DFT results

We ran r2SCAN+rVV10 on ThOTe [P4/nmm] and found that its average volume per atom is 22 Å³/atom. In experiments on ThOTe (P4/nmm), the volume is 21.47 Å³/atom (diffraction).
When Li3Be2B4 [C2/m] is calculated with PBE, the average volume per atom is 10 Å³/atom.
We ran r²SCAN on Hf2V3Ga [P63/mmc] and found that its average volume per atom is 17 Å³/atom.
When Na5Li2Mn3Se10 [C2/m] is calculated with r²SCAN, the average volume per atom is 21 Å³/atom.
When Tl3TaSe4 [I-43m] is calculated with r2SCAN+rVV10, the average volume per atom is 30 Å³/atom.
We ran r²SCAN on AcSbO [P4/nmm] (treated as non-magnetic) and found that its average volume per atom is 24 Å³/atom.
We ran r2SCAN+U on AgMn3O6 [P2/m] and found that its average volume per atom is 14 Å³/atom.
We ran r2SCAN+U+rVV10 on NiMnCl4 [P21212] and found that its average volume per atom is 20 Å³/atom.
We ran r²SCAN on TaOs2Be [Fm-3m] and found that its average volume per atom is 14 Å³/atom.
We ran r²SCAN on CePt4Al4 [I4/mmm] and found that its average volume per atom is 17 Å³/atom.
We ran PBE on Rb2GeSe3 [C2/m] and found that its average volume per atom is 37 Å³/atom. Measurements on it find a volume of 33.99 Å³/atom (diffraction).
We ran vdW-DF3-opt2 on Bi2CuO2Br3 [P4/nmm] and found that its average volume per atom is 21 Å³/atom.
When CuB2PS6 [C2] is calculated with HSEsol, the average volume per atom is 16 Å³/atom.
When NdAu4Sb12 [Im-3] is calculated with r²SCAN, the average volume per atom is 28 Å³/atom.
We ran PBE on RbAu [Pm-3n] and found that its average volume per atom is 77 Å³/atom. In experiments on RbAu (Pm-3m), the volume is 34.64 Å³/atom (diffraction).
We ran r²SCAN on LaOs2Al2B [P4/mmm] and found that its average volume per atom is 17 Å³/atom.